Calculated properties

Formula  Space group  Case  observed  Method  Result
CrBaS$_{2}$  P4/nmm, No. 129  -  -  DFT (PBEsol)  a-axis length 4.534 angstrom; unit-cell edge length c 8.934 angstrom; ρ 4.583 g/cm^3; average nearest-neighbor distance 2.540 angstrom; shortest Cr–neighbor distance in the first coordination shell 2.348 angstrom; maximum first-shell bond length around chromium 2.395 angstrom
SrCsCO$_{3}$F  P$\bar{6}$m2, No. 187  -3% isotropic strain within the (11$\bar{2}$0) plane  -  HSE06 hybrid DFT  a-axis length 5.310 angstrom; unit-cell edge length c 4.807 angstrom; ρ 4.127 g/cm^3; average nearest-neighbor distance 1.842 angstrom; shortest Sr–neighbor distance in the first coordination shell 2.403 angstrom; maximum first-shell bond length around strontium 2.774 angstrom
Ca3SiO  Imma  +1% uniaxial strain along [100]  Ca3SiO (Imma): a = 6.67, b = 9.43, c = 6.67 Å (powder X-ray diffraction, on the paper's own axes)  HSE06 hybrid DFT  a-axis length 6.720 angstrom; b-axis lattice constant 9.398 angstrom; unit-cell edge length c 6.666 angstrom; ρ 2.592 g/cm^3; average nearest-neighbor distance 2.513 angstrom; shortest Si–neighbor distance in the first coordination shell 3.097 angstrom
LaClAt$_{2}$  R3m, No. 160  +2% isotropic strain within the (0001) plane  -  HSE06+D3  a-axis length 4.961 angstrom; unit-cell edge length c 22.99 angstrom; ρ 6.042 g/cm^3; average nearest-neighbor distance 3.218 angstrom; shortest Cl–neighbor distance in the first coordination shell 2.864 angstrom; maximum first-shell bond length around chlorine 2.864 angstrom
CuAgSe$_{6}$  C2/m, No. 12  -2% isotropic strain within the (100) plane  -  r2SCAN+rVV10  a-axis length 14.90 angstrom; b-axis lattice constant 3.683 angstrom; unit-cell edge length c 7.078 angstrom; ρ 5.576 g/cm^3; average nearest-neighbor distance 2.373 angstrom; shortest Ag–neighbor distance in the first coordination shell 2.644 angstrom
phosphorus(III) fluoride  Ama2, No. 40  -  -  HSE06+D3  a-axis length 8.020 angstrom; b-axis lattice constant 8.141 angstrom; unit-cell edge length c 4.468 angstrom; ρ 2.003 g/cm^3; average nearest-neighbor distance 1.576 angstrom; shortest P–neighbor distance in the first coordination shell 1.575 angstrom
Al$_{2}$Ga$_{3}$P$_{4}$Sb  R3m, No. 160  -1.5% isotropic strain within the (11$\bar{2}$0) plane  -  r2SCAN meta-GGA  a-axis length 3.919 angstrom; unit-cell edge length c 47.80 angstrom; ρ 3.939 g/cm^3; average nearest-neighbor distance 2.362 angstrom; shortest Ga–neighbor distance in the first coordination shell 2.329 angstrom; maximum first-shell bond length around gallium 2.606 angstrom
M-fergusonite lutetium orthoniobate  -  -1% uniaxial deformation along [010]  LuNbO4 (C2/c): a = 6.981, b = 10.827, c = 5.041 Å (single crystal, single-crystal X-ray diffraction, on the paper's own axes)  HSE06 hybrid DFT  a-axis length 6.999 angstrom; b-axis lattice constant 10.75 angstrom; unit-cell edge length c 5.051 angstrom; ρ 7.776 g/cm^3; average nearest-neighbor distance 1.938 angstrom; shortest O–neighbor distance in the first coordination shell 1.842 angstrom
Al$_{4}$CuNb$_{5}$  P4/mmm, No. 123  -0.8% isotropic strain within the (110) plane  -  r2SCAN meta-GGA  a-axis length 2.816 angstrom; unit-cell edge length c 20.45 angstrom; ρ 6.513 g/cm^3; average nearest-neighbor distance 2.792 angstrom; shortest Cu–neighbor distance in the first coordination shell 2.737 angstrom; maximum first-shell bond length around copper 2.816 angstrom
Ga$_{4}$CdSb$_{4}$S  R3m, No. 160  -  -  HSE06 hybrid DFT  a-axis length 4.313 angstrom; unit-cell edge length c 52.63 angstrom; ρ 5.348 g/cm^3; average nearest-neighbor distance 2.579 angstrom; shortest Ga–neighbor distance in the first coordination shell 2.318 angstrom; maximum first-shell bond length around gallium 2.665 angstrom
Pt$_{3}$TiS$_{8}$  P$\bar{3}$m1, No. 164  -  -  r2SCAN+D3(BJ)  a-axis length 3.517 angstrom; unit-cell edge length c 21.17 angstrom; ρ 6.511 g/cm^3; average nearest-neighbor distance 2.396 angstrom
HgZn$_{3}$Pt$_{4}$Zr$_{8}$  Immm, No. 71  +3% isotropic strain within the (001) plane  -  r2SCAN meta-GGA  a-axis length 6.565 angstrom; b-axis lattice constant 8.222 angstrom; unit-cell edge length c 11.37 angstrom; ρ 10.32 g/cm^3; average nearest-neighbor distance 2.817 angstrom; shortest Pt–neighbor distance in the first coordination shell 2.739 angstrom
Ca2Co2CuO5  Amm2  -  -  r2SCAN meta-GGA  a-axis length 3.204 angstrom; b-axis lattice constant 3.824 angstrom; unit-cell edge length c 19.22 angstrom; ρ 4.817 g/cm^3; average nearest-neighbor distance 2.014 angstrom
beta-PbO2  P42/mnm  -  a = 4.96, c = 3.39 Å (C4 (rutile) type), density = 9.63 g/cm³ (plattnerite, calculated from unit cell)  r2SCAN meta-GGA  a-axis length 4.994 angstrom; unit-cell edge length c 3.412 angstrom; ρ 9.335 g/cm^3; average nearest-neighbor distance 2.170 angstrom; shortest O–neighbor distance in the first coordination shell 2.170 angstrom; maximum first-shell bond length around oxygen 2.183 angstrom
Al$_{5}$Rh$_{2}$Ti  Cm, No. 8  -0.8% uniaxial deformation along [001]  -  r2SCAN meta-GGA  a-axis length 18.38 angstrom; b-axis lattice constant 2.961 angstrom; unit-cell edge length c 4.351 angstrom; ρ 5.457 g/cm^3; average nearest-neighbor distance 2.549 angstrom; shortest Ti–neighbor distance in the first coordination shell 2.672 angstrom
In$_{5}$Co$_{4}$Fe  P4/mmm, No. 123  -  -  DFT (PBEsol)  a-axis length 3.056 angstrom; unit-cell edge length c 15.79 angstrom; ρ 9.745 g/cm^3; average nearest-neighbor distance 2.668 angstrom; shortest Fe–neighbor distance in the first coordination shell 2.738 angstrom; maximum first-shell bond length around iron 3.243 angstrom
Zn$_{2}$PbO$_{3}$  Immm, No. 71  P = 10 GPa  -  HSE06 hybrid DFT  a-axis length 3.280 angstrom; b-axis lattice constant 4.174 angstrom; unit-cell edge length c 10.38 angstrom; ρ 9.018 g/cm^3; average nearest-neighbor distance 2.086 angstrom; shortest Zn–neighbor distance in the first coordination shell 1.949 angstrom
AlCu$_{3}$Te$_{4}$  I$\bar{4}$2m, No. 121  +1% uniaxial deformation along [001]  -  r2SCAN meta-GGA  a-axis length 5.882 angstrom; unit-cell edge length c 12.11 angstrom; ρ 5.769 g/cm^3; average nearest-neighbor distance 2.560 angstrom; shortest Te–neighbor distance in the first coordination shell 2.548 angstrom; maximum first-shell bond length around tellurium 2.634 angstrom
KNbO3  Amm2  at 2.5 GPa  KNbO3 (Amm2): a = 3.971, b = 5.697, c = 5.72 Å (diffraction, on the paper's own axes); KNbO3 (orthorhombic, Amm2) at ambient pressure: density = 4.617 g/cm³  HSE06 hybrid DFT  a-axis length 3.938 angstrom; b-axis lattice constant 5.664 angstrom; unit-cell edge length c 5.689 angstrom; ρ 4.711 g/cm^3; average nearest-neighbor distance 2.058 angstrom; shortest Nb–neighbor distance in the first coordination shell 1.861 angstrom
C$_{6}$H$_{8}$Cl$_{4}$Hg$_{2}$N$_{2}$  P$\bar{1}$, No. 2  -  -  r2SCAN+D3(BJ)  a-axis length 3.875 angstrom; b-axis lattice constant 8.043 angstrom; unit-cell edge length c 9.981 angstrom; ρ 3.577 g/cm^3; average nearest-neighbor distance 1.483 angstrom
Si  C2/m  -  Si (Fd-3m): density = 2.3 g/cm³ (298 K, rounded value)  r2SCAN meta-GGA  a-axis length 13.84 angstrom; b-axis lattice constant 3.851 angstrom; unit-cell edge length c 6.335 angstrom; ρ 2.226 g/cm^3; average nearest-neighbor distance 2.340 angstrom; β (conventional cell) 96.78 °
ZnCd$_{4}$Se$_{3}$STe  C2, No. 5  Imm2 ordered phase, 40% dissimilar pairs  -  HSE06 hybrid DFT  a-axis length 6.076 angstrom; b-axis lattice constant 30.49 angstrom; unit-cell edge length c 4.287 angstrom; ρ 5.381 g/cm^3; average nearest-neighbor distance 2.602 angstrom
Nb$_{2}$SrBa$_{3}$O$_{9}$  P6$_{3}$/mmc, No. 194  +1% isotropic strain within the (0001) plane  unstrained Nb2SrBa3O9 (P63/mmc): a = 6.064, c = 15.38 Å (diffraction)  r2SCAN meta-GGA  a-axis length 6.082 angstrom; unit-cell edge length c 15.77 angstrom; ρ 5.455 g/cm^3; average nearest-neighbor distance 2.163 angstrom; shortest Nb–neighbor distance in the first coordination shell 1.878 angstrom; maximum first-shell bond length around niobium 1.878 angstrom
Nb$_{2}$GaAlO$_{8}$  Cm, No. 8  -  -  r2SCAN meta-GGA  a-axis length 12.31 angstrom; b-axis lattice constant 3.785 angstrom; unit-cell edge length c 6.556 angstrom; ρ 4.686 g/cm^3; average nearest-neighbor distance 1.874 angstrom; β (conventional cell) 107.8 °
ZrSnO$_{3}$  P4mm, No. 99  -  -  r2SCAN meta-GGA  a-axis length 4.081 angstrom; unit-cell edge length c 4.347 angstrom; ρ 5.916 g/cm^3; average nearest-neighbor distance 2.097 angstrom; shortest Sn–neighbor distance in the first coordination shell 2.428 angstrom; maximum first-shell bond length around tin 2.428 angstrom
InSH  Pm, No. 6  +1% uniaxial deformation along [001]  -  HSE06+D3  a-axis length 3.868 angstrom; b-axis lattice constant 10.48 angstrom; unit-cell edge length c 3.908 angstrom; ρ 3.591 g/cm^3; average nearest-neighbor distance 1.925 angstrom; shortest S–neighbor distance in the first coordination shell 2.515 angstrom
MoSeTe  P$\bar{3}$m1, No. 164  -  -  r2SCAN+D3(BJ)  a-axis length 3.415 angstrom; unit-cell edge length c 27.15 angstrom; ρ 7.329 g/cm^3; average nearest-neighbor distance 2.625 angstrom
Mg$_{5}$Sr  P6/mmm, No. 191  -  -  DFT (PBEsol)  a-axis length 6.154 angstrom; unit-cell edge length c 5.000 angstrom; ρ 2.118 g/cm^3; average nearest-neighbor distance 3.148 angstrom
La4Ir3Ge  Pmm2  at 4.5 GPa  -  r2SCAN meta-GGA  a-axis length 4.125 angstrom; b-axis lattice constant 4.294 angstrom; unit-cell edge length c 10.67 angstrom; ρ 10.59 g/cm^3; average nearest-neighbor distance 2.810 angstrom; shortest Ge–neighbor distance in the first coordination shell 2.585 angstrom
CrCdKBr$_{6}$  P312, No. 149  +1% isotropic strain within the (0001) plane  -  HSE06 hybrid DFT  a-axis length 6.990 angstrom; unit-cell edge length c 7.205 angstrom; ρ 3.720 g/cm^3; average nearest-neighbor distance 2.649 angstrom; shortest Br–neighbor distance in the first coordination shell 2.527 angstrom; maximum first-shell bond length around bromine 2.795 angstrom
beta-stannous selenide  -  +2% uniaxial deformation along [001]  unstrained SnSe (orthorhombic, Pnma): density = 6.179 g/cm³ (300 K)  r2SCAN+rVV10  a-axis length 4.210 angstrom; b-axis lattice constant 11.80 angstrom; unit-cell edge length c 4.318 angstrom; ρ 6.123 g/cm^3; average nearest-neighbor distance 2.702 angstrom; shortest Se–neighbor distance in the first coordination shell 2.702 angstrom
CdAl4As2P2S  Pm  -1.5% biaxial strain in the (001) plane  -  HSE06 hybrid DFT  a-axis length 6.761 angstrom; b-axis lattice constant 3.904 angstrom; unit-cell edge length c 16.63 angstrom; ρ 3.543 g/cm^3; average nearest-neighbor distance 2.372 angstrom; shortest As–neighbor distance in the first coordination shell 2.419 angstrom